DFT results

We ran PET-OMat-S (machine-learned potential) on GaAl2P2Sb (P3m1) (+3% uniaxial strain along [0001], other dimensions held) and found that its energy relative to the unstrained structure is 8.698 meV/atom and its uniaxial stress (tension positive) is 3.822 GPa.
When SiS₂ (P4₁2₁2, no. 92) is calculated with PBEsol, the effective mass of electrons is 0.61 m0.
We ran PBEsol on Cu₂RhPt (P4mm, no. 99) and found that its atomic volume is 12.9 Å3/atom.
When CoNi₃Al₄ (Im-3m, no. 229) is calculated with r²SCAN, the calculated bandgap energy is 0.00 eV.
When B2 CoAl (Pm-3m, no. 221) (+2.25% uniaxial strain along [110]) is calculated with SevenNet-l3i5 (machine-learned potential) (remark: without LO-TO splitting), the highest phonon wavenumber at q = 0 (without LO–TO splitting) is 314 cm-1.
When beta-SiC (-0.8% uniaxial strain along [110]) is calculated with PBE0, the calculated direct gap Eg,dir is 6.633 eV. In experiments on unstrained SiC (cubic, F-43m), the smallest direct gap is 6.0 eV (300 K).
When zinc-blende GaP (F-43m) (at 1 GPa) is calculated with GW (G0W0 from PBEsol), the calculated direct gap Eg,dir is 2.844 eV. As measured, GaP (F-43m) at ambient pressure has a smallest direct gap of 2.9 eV (extrapolated to 0 K, photoconductivity).
We ran HSE06@PBE on Zr₂N₂S (P-3m1, no. 164) and found that its calculated bandgap energy is 1.64 eV. As measured, Zr2N2S (P63/mmc) has an optical gap of 2.9 eV (film, nanostructure, 99 nm, ellipsometry).
When hexagonal close-packed Os (at 1.5 GPa) is calculated with PBEsol, the B0 is 442 GPa. In experiments on Os (hcp, P63/mmc) at ambient pressure, the bulk modulus is 373 GPa (298 K, annealed).
We ran LDA on 2H-SnS2 (P-3m1) (at 6 GPa) and found that its minimum optical phonon frequency ω_min at the Γ point (imaginary modes negative) is 221.3 cm-1.
When Ga₂AsN (P-4m2, no. 115) is calculated with LDA, the atomic volume is 16.3 Å3/atom.
We ran PET-OMAD-S (machine-learned potential) on PbGeSeTe (R3m, no. 160) and found that its E_f is -0.29 eV atom⁻¹.
When TaNbMo2 (Fm-3m) is calculated with PET-MAD-S 1.6 (machine-learned potential), the B0 is 160 GPa.
We ran WC on cubic CdTe (+0.5% biaxial strain in the (001) plane) and found that its calculated direct gap Eg,dir is 0.579 eV. When unstrained CdTe (zinc blende, F-43m) is measured, the band gap is 1.5 eV.
When RhPt (P4/mmm, no. 123) is calculated with r2SCAN+rVV10, the atomic volume is 14.4 Å3/atom.
We ran PBEsol on hexagonal LiO (P63/mmc) (at 6 GPa) (remark: without LO-TO splitting) and found that its highest phonon wavenumber at q = 0 (without LO–TO splitting) is 844 cm-1. Measurements on LiO (P63/mmc) at ambient pressure find a highest zone-centre phonon of 790 cm⁻¹ (powder, Raman).
When L10 TiAl (1 + 1 superlattice) is calculated with r²SCAN, the electrical resistivity at 300 K is 17.1 μΩ·cm. When TiAl (phase not stated) is measured, the resistivity is 48.5 μΩ cm (fused sample).
When PtCu₃ (Pmmm, no. 47) is calculated with EAM (force field) (remark: doubtful: it relaxed to a cell whose proportions differ from the given one's by over 8%), the atomic volume is 11.9 Å3/atom.
We ran PBEsol on CaGaSiH (P3m1, no. 156) (-1.5% biaxial strain in the (0001) plane) and found that its minimum optical phonon frequency ω_min at the Γ point (imaginary modes negative) is 165.8 cm-1.
We ran PET-MAD-S 1.6 (machine-learned potential) on K₂PtBr₄ (P4/mmm, no. 123) (+2% biaxial strain in the (001) plane) and found that its atomic volume is 34.6 Å3/atom.
We ran PBE on LiH (Fm-3m, no. 225) and found that its arithmetic mean of the Voigt and Reuss shear moduli is 43.01 GPa, its isotropic Young's modulus in the Voigt–Reuss–Hill (VRH) scheme is 92.57 GPa, its elastic constant C11 is 84.18 GPa, its elastic constant C12 is 12.52 GPa and its elastic constant C44 is 48.58 GPa. As measured, it has a shear modulus of 36.5 GPa (polycrystal, 298 K, 7Li isotope, Voigt average of single-crystal constants, ultrasound), a Young's modulus of 77.6 GPa (polycrystal, 298 K, 7Li isotope, ultrasound), a C11 of 65.31 GPa (single crystal, 298 K, natural Li isotopes, adiabatic), a C12 of 14.85 GPa (single crystal, 298 K, natural Li isotopes, adiabatic) and a C44 of 47.2 GPa (0 K, adiabatic, 7Li isotope).
When Y₃ScNi₄Bi₄ (P-43m, no. 215) is calculated with PBEsol, the arithmetic mean of the Voigt and Reuss shear moduli is 55.99 GPa, the isotropic Young's modulus in the Voigt–Reuss–Hill (VRH) scheme is 139.6 GPa, the largest normal-mode wavenumber at the simulation cell's Brillouin-zone center is 202.2 cm-1, the mixing energy relative to YNiBi and ScNiBi in the F-43m structure is 9.434 meV/atom, the polycrystalline Poisson's ratio ν (Hill average) is 0.247 and the longitudinal acoustic velocity (polycrystalline average) is 4.301 km/s.
When NaSbF₆ (Fm-3m, no. 225) is calculated with LDA (remark: doubtful), the hole effective mass (harmonic mean over directions) is 4.226 m0.
We ran GW (G0W0 from PBE) on antifluorite Na2Se (Fm-3m) (+2% biaxial strain in the (110) plane) and found that its calculated bandgap energy is 3.46 eV.